DFT results

crystal & space group & case & functional & remark & result & measured \\
\hline
Li$_2$Ba$_3$Te$_2$F$_4$ & I4/mmm, #139 & - & DFT-r2SCAN & - & K$_0$ 42 GPa & - \\
BiHfTaMoS$_6$ & P6$_3$/m, #176 & - & DFT-PBEsol & - & total magnetic moment per atom 0.0 μB per atom & - \\
Dy$_2$Ge$_6$O$_2$Se$_7$ & P$\bar{3}$m1, #164 & - & rev-vdW-DF2 & 4f levels left out & calculated direct band gap 0.31 eV & - \\
Hg4K3RbSb4Te10Se2 & P1 & - & DFT-r2SCAN & - & lattice contribution to the thermal conductivity at 300 K, maximized over direction (Boltzmann equation, r2SCAN functional) 0.33 W/m·K & - \\
BN (boron nitride) & P$\bar{6}$m2, #187 & - & DFT-r2SCAN & - & formation energy from the elements -1.4 eV per atom & BN (hexagonal, P63/mmc): formation enthalpy = -60.2 kcal/mol (298 K, fluorine combustion calorimetry) \\
Na$_2$CdGeSe$_4$ & I$\bar{4}$, #82 & - & r2SCAN+rVV10 & - & V/N 28 Å³/atom & - \\
GdMgRuB$_6$ & Pbam, #55 & temperature: 300 & Boltzmann equation in r2SCAN & - & average relative linewidth ⟨Γ/ω⟩ at 300 K from the r2SCAN phonon Boltzmann equation 0.38 %; wave-like tunneling fraction of the lattice thermal conductivity at 300 K from the Boltzmann transport equation with r2SCAN 1.22 % & - \\
Pd$_5$Cu$_2$In$_2$ & Cmmm, #65 & spin-orbit: if heavy & DFT-r2SCAN & - & line resistivity at 8 nm linewidth and 300 K (square cross-section, r2SCAN with any spin-orbit coupling correction) 21.9 uOhm cm & - \\
Bi & C2/m & - & r2SCAN+rVV10 & - & V/N 33 Å³/atom & Bi (R-3m): volume = 35.38 Å³/atom (diffraction) \\
Pb3Hf2O9F2 & C2/c & - & r2SCAN+rVV10 & - & formation energy from the elements -2.3 eV per atom & - \\
AlScLa3S7 & P63 & - & DFT-r2SCAN & - & calculated band gap 0.0 eV & - \\
Sc$_2$PdSi$_3$ & Fmmm, #69 & - & DFT-r2SCAN & - & average screening contribution to the Pd 3d5/2 shift 0.81 eV & - \\
Se$_5$S (101) surface & C2/c, #15 & - & r2SCAN+rVV10 & - & γ$_{surf}$ 0.2 J m-2 & - \\
SiO$_2$ (silicon dioxide) & C2, #5 & - & DFT-r2SCAN & - & calculated direct band gap 6.33 eV & SiO2 (P42/mnm): optical gap = 8.75 eV (single crystal, 290 K, optical absorption threshold) \\
Ba$_8$In$_8$O$_{19}$ & Cm, #8 & - & Boltzmann equation in r2SCAN & - & wave-like tunneling fraction of the lattice thermal conductivity at 300 K from the Boltzmann transport equation with r2SCAN 25.76 %; highest-to-lowest directional ratio of lattice thermal conductivity κ$_l$ at 300 K obtained by solving the BTE with r2SCAN force constants 1.28; minimum over directions of the r2SCAN lattice thermal conductivity (LTC) at 300 K 1.70 W/m·K; average relative linewidth ⟨Γ/ω⟩ at 300 K from the r2SCAN phonon Boltzmann equation 4.06 %; BTE-calculated mean phonon thermal conductivity κ$_{ph}$ at 300 K using the r²SCAN functional 1.90 W/m·K & - \\
MgAuGa & P4/nmm & (100) surface & DFT-r2SCAN & - & E$_{vac}$ − E$_F$ 4.3 eV & - \\